Simulation summary

According to GGA-PBE, cubic perovskite SrZrO3 has an average volume per atom of 14.4 Å³/atom. When SrZrO3 (Pnma) is measured, the volume is 13.79 Å³/atom (diffraction).

At the GGA-PBE level, TmScNiSi2 (space group No. 12) shows an average volume per atom of 17.2 Å³/atom.

At the GGA-PBEsol level, ZnCdSeTe (space group Pmm2) (-2% uniaxial strain along [010]) shows an average volume per atom of 27.6 Å³/atom.

At the B3LYP level, CdHgSSe (space group P3m1) (-1% biaxial strain in the (0001) plane) shows a calculated lowest direct band-gap energy E_dir of 1.010 eV.

At the MACE-MPA-0 (machine-learned potential) level, Lu2TaNbO8 (space group P2) shows a lowest optical phonon frequency at Γ (imaginary shown as negative) of 83.58 cm-1.

According to PBE+U, Fe3Co2NbO8 (space group C2) has an average volume per atom of 11.7 Å³/atom.

At the GGA-PBEsol level, LaAl2B (space group No. 180) shows a near-Fermi-level density of states (DOS, window half-width ≈ 0.4 eV) of 0.480 states/eV per atom.

According to HSE06@PBE, Na3TaNb2O9 (space group No. 164) has a calculated lowest direct band-gap energy E_dir of 3.853 eV.

At the GGA-PBE level, RbCd4As3 (space group No. 166) (-1% biaxial strain in the (0001) plane) shows an average volume per atom of 27.9 Å³/atom. As measured, unstrained RbCd4As3 (R-3m) has a volume of 26.70 Å³/atom (200 K, diffraction).

According to GGA-PBEsol, BaVO2S (space group No. 25) (+0.75% uniaxial strain along [010]) has a longest S–neighbour distance in the first coordination sphere of 2.352 Å.

At the PET-OMat-S (machine-learned potential) level, SnC (space group No. 166) shows a lowest optical phonon frequency at Γ (imaginary shown as negative) of 72.33 cm-1.

At the MACE-MPA-0 (machine-learned potential) level, an ultrathin sheet of H2FeO2 (+1% biaxial strain in its plane) shows a lowest optical phonon frequency at Γ (imaginary shown as negative) of 189.2 cm-1.

At the GGA-PBEsol level, ScInAl2Se6 (space group No. 146) shows a calculated energy band gap of 1.29 eV.

According to DFT-LDA, Ti3Ta3Ru4Cu2 (space group P-3m1) (+2.4% biaxial strain in the (0001) plane) (remark: doubtful: the average over energy may be far from the value at the Fermi level itself, and can even change the other way) has a near-Fermi-level density of states (DOS, window half-width ≈ 0.4 eV) of 0.666 states/eV per atom.

At the GGA-PBEsol level, Li (space group No. 225) shows a near-Fermi-level density of states (DOS, window half-width ≈ 0.4 eV) of 0.477 states/eV per atom.

According to HSE, ilmenite NaSbO3 (space group R-3) (+0.5% biaxial strain in the (0001) plane) has a calculated lowest direct band-gap energy E_dir of 4.582 eV. When unstrained NaSbO3 (ilmenite, R-3) is measured, the band gap is 3.6 eV.